We ran r²SCAN+D3(BJ)-ATM on a phosphorus substitutional on oxygen (next to 1 Te) in Bi$_{6}$O$_{12}$Te (#148) (substituted fraction x = 1/24) (remark: doubtful) and found that its calculated widest gap near the Fermi level is 1.150 eV.
When a neutral thorium antisite on the barium site in BaO$_{8}$P$_{2}$Th (#15) (48-atom host supercell) is calculated with CAM-B3LYP, the calculated widest gap near the Fermi level is 6.218 eV, the calculated gap between filled and empty levels is 4.340 eV, the net spin moment of the cell is 2 μB and the largest spin moment on one atom is 1.191 μB.
When a cesium substitutional on rubidium in As$_{2}$KPb$_{2}$Rb (#156) (substituted fraction x = 1/4) is calculated with HSEsol, the calculated widest gap near the Fermi level is 0.623 eV and the calculated gap between filled and empty levels is 0.623 eV.
We ran mBEEF on a neutral Zn vacancy (next to 3 S and 1 Se) in Hg2Zn2S3Se (Pm) (32-atom cell) and found that its calculated widest gap near the Fermi level is 1.048 eV and its calculated gap between filled and empty levels is 0.000 eV.
We ran BLYP+D3(BJ) on Mg3ZnSe4 (P-43m) and found that its calculated widest gap near the Fermi level is 2.453 eV and its calculated gap between filled and empty levels is 2.453 eV.
We ran DFT (LDA) on a neutral sulfur self-interstitial in AuLaS$_{2}$ (#7) (32-atom host supercell) and found that its calculated widest gap near the Fermi level is 1.617 eV and its calculated gap between filled and empty levels is 1.617 eV.
We ran HSE06+D3(BJ) on an iron substitutional on mercury in cinnabar (HgS) (substituted fraction x = 1/12) and found that its calculated widest gap near the Fermi level is 1.956 eV, its calculated gap between filled and empty levels is 1.956 eV, its net spin moment of the cell is 4 μB and its largest spin moment on one atom is 3.558 μB. Experimentally, undoped HgS (P3221) has a band gap of 2.0 eV.
We ran RS-DDH on a tellurium substitutional on sulfur (site 4 of 4) in weissbergite (S$_{2}$SbTl) (substituted fraction x = 1/16) and found that its calculated widest gap near the Fermi level is 1.290 eV and its calculated gap between filled and empty levels is 1.290 eV. Experimentally, undoped S2SbTl (P-1) has a band gap of 1.42 eV (thermal gap, conductivity vs temperature).
We ran DFT (r2SCAN) on a neutral vacant barium site in BaO$_{8}$TiV$_{2}$ (#12) (48-atom host supercell) and found that its calculated widest gap near the Fermi level is 2.596 eV and its calculated gap between filled and empty levels is 0.000 eV.
When Ag substituting for Cu in Cu2CoGeS4 (I-42m) (1 in 8) is calculated with evGW@r²SCAN (remark: not the ground state), the calculated widest gap near the Fermi level is 1.228 eV and the calculated gap between filled and empty levels is 1.228 eV.
We ran r²SCAN+rVV10 on Al$_{3}$As$_{4}$Ga$_{4}$P$_{3}$ (#8) and found that its calculated widest gap near the Fermi level is 1.653 eV and its calculated gap between filled and empty levels is 1.653 eV.
When a hydrogen substitutional on oxygen (site 2 of 5) in Ba$_{2}$O$_{6}$SnTi (#25) (16.7% H doping) is calculated with DFT (r2SCAN), the calculated widest gap near the Fermi level is 1.711 eV and the calculated gap between filled and empty levels is 0.000 eV.
When Cl$_{6}$LaNa$_{3}$ (#148) is calculated with DFT-PBEsol, the calculated widest gap near the Fermi level is 4.718 eV and the calculated gap between filled and empty levels is 4.718 eV.
We ran B3LYP on ordered In$_{0.75}$Ga$_{0.25}$Se (#25) and found that its calculated widest gap near the Fermi level is 1.589 eV and its calculated gap between filled and empty levels is 1.589 eV.
When a neutral Ti interstitial in Rb2LiTiCl6 (P-3m1) (30-atom cell) is calculated with r²SCAN+D3(BJ), the calculated widest gap near the Fermi level is 2.623 eV and the calculated gap between filled and empty levels is 0.000 eV.
When a neutral vacant aluminum site in Al$_{2}$GaInN$_{4}$ (#121) (32-atom host supercell) is calculated with hybrid DFT (HSE06), the calculated widest gap near the Fermi level is 0.986 eV, the calculated gap between filled and empty levels is 0.000 eV, the net spin moment of the cell is 1 μB and the largest spin moment on one atom is 0.211 μB.